First-principles data

InTi₂N (space group R3m, no. 160), oxygen on the nitrogen site, sublattice concentration 1/7 | BEEF-vdW (remark: doubtful: the average over energy may be far from the value at the Fermi level itself, and can even change the other way) | density of states within about 0.4 eV of the Fermi level 0.548 states/eV per atom
Au8Sn (space group I4/mmm) | LDA | density of states within about 0.4 eV of the Fermi level 0.338 states/eV per atom
Hf2AlN (space group R-3m), neutral Al interstitial, 28-atom cell | optB86b-vdW | density of states within about 0.4 eV of the Fermi level 0.427 states/eV per atom
CuAgLaGe₂ (space group I4̄m2, no. 119), neutral antisite silver on the copper sublattice, 25-atom host supercell | LDA | density of states within about 0.4 eV of the Fermi level 0.267 states/eV per atom
MnSb₂ (space group Pa3̄, no. 205) | PBEsol | density of states within about 0.4 eV of the Fermi level 0.579 states/eV per atom | spin polarisation near the Fermi level -41.38 % | largest spin moment on one atom 3.166 μB; vs observed: MnSb2 (Pnnm): ordered moment 2.7 μB (for Mn, 4 K, powder neutron diffraction)
YSi₃ (space group I4/mmm, no. 139), titanium on the yttrium site (site 2 of 2), 25% Ti doping | r2SCAN+SOC | density of states within about 0.4 eV of the Fermi level 0.431 states/eV per atom
Ag₅Pd₅Mg₂ (space group C2/m, no. 12) | PBEsol | density of states within about 0.4 eV of the Fermi level 0.346 states/eV per atom
ordered Sn₀.₂₅Si₀.₇₅ (space group P3m1, no. 156), aluminum on the tin site (site 2 of 2), sublattice concentration 1/8 | TM | density of states within about 0.4 eV of the Fermi level 0.105 states/eV per atom
Al₅Mn (space group P6₃22, no. 182) | v2-sregTM | density of states within about 0.4 eV of the Fermi level 0.419 states/eV per atom
PtPd₅Cr₂ (space group I4/mmm, no. 139) | r2SCAN (remark: not the ground state) | density of states within about 0.4 eV of the Fermi level 1.208 states/eV per atom | spin polarisation near the Fermi level 43.55 % | shear modulus (Hill average) 64.84 GPa | Young's modulus (Hill average) 172.8 GPa | largest spin moment on one atom 3.398 μB | orbital moment of the most magnetic element 0.065 μB
Ga₂In₂N₃As (space group R3m, no. 160), magnesium on the indium site (4-fold site), sublattice concentration 1/8 | LDA | density of states within about 0.4 eV of the Fermi level 0.068 states/eV per atom
Sn₃PtNb₁₂ (space group Pmmm, no. 47), neutral niobium vacancy (site 5 of 5), 32-atom host supercell | r2SCAN | density of states within about 0.4 eV of the Fermi level 0.932 states/eV per atom